AgSO4 (P-1) (-3% biaxial strain in the (010) plane) was studied in PET-OMAD-S (machine-learned potential) (remark: without LO-TO splitting), where its highest optical phonon frequency at Γ equals 1067 cm⁻¹. Measurements on unstrained AgSO4 (beta, monoclinic CuSO4-related, P21/c) find a highest zone-centre phonon of 1184 cm⁻¹ (powder, Raman spectroscopy).

trigonal HfMoGaC (No. 164) was studied in PET-OMAD-S (machine-learned potential), where its E_form equals -0.49 eV per atom.

trigonal V3ZrS5Te3 (No. 156) (constrained to the Hf3ZrS5Te3 lattice) was studied in rVV10, where its softest optical mode frequency at q = 0 (negative if unstable) equals -164.9 cm⁻¹.

dolomite-type SrMgC2O6 ((0001)-plane biaxial strain: +1%) was studied in HSE, where its theoretical lowest direct band-gap energy E_dir equals 7.224 eV.

tetragonal CsNaHgS2 (No. 119) was studied in GGA-PBEsol, where its theoretical lowest direct band-gap energy E_dir equals 0.886 eV.

Within GGA-PBEsol, tetragonal AgMg2GaS4 (No. 121) (remark: doubtful) is found to have a hole conductivity effective mass (directional harmonic mean) of 2.033 m₀.

Within GAM, trigonal TaHfMo4 (No. 164) is found to have an E_form of -0.01 eV per atom.

Within PET-OMat-S (machine-learned potential), orthorhombic Cu2SiSe3 (No. 44) is found to have a volume per atom of 21.3 A^3/atom.